Q: What does r²SCAN give for CaSO4 (space group F-43m) (+1% uniaxial strain along [111])?
A: The atomic volume is 25.5 Å³ per atom.
When unstrained CaSO4 (Cmcm) is measured, the volume is 12.73 Å³/atom (diffraction).

Q: What does GGA-PBEsol give for tetragonal Ta2La3N3O4 (space group I-4m2)?
A: The enthalpy of formation is -2.40 eV atom⁻¹.

Task: estimate the GGA-PBEsol result for gamma-WO3 (biaxially strained by +0.8% in the (001) plane).
Answer: distance from tungsten to the furthest atom in its first coordination sphere 2.057 angstrom and relative change in the (001) interplanar spacing -0.464 %

Q: What does r²SCAN give for trigonal ordered In0.5Ga0.5N (space group P3m1)?
A: The enthalpy of formation is -0.28 eV atom⁻¹.